First-principles data

MnP-type PtGe (space group Pnma), +1.5% biaxial strain in the (100) plane / DFT-LDA / calculated band gap: 0.00 eV; vs observed: unstrained PtGe (B31, Pnma): band gap = 0 eV (a metal, no gap)
BiCo2SbZr2 (space group P-4m2), superlattice period 2 + 2 / HSE / calculated band gap: 1.41 eV
Ca2AsI (space group R3m) / r2SCAN0 / calculated band gap: 3.23 eV
tetragonal scheelite BiO4V, (001) plane strained biaxially by -1% / MACE-MPA-0 (machine-learned potential) / V/N: 13.0 Å³/atom; vs observed: unstrained BiO4V (Pbcn): volume = 13.44 Å³/atom (diffraction)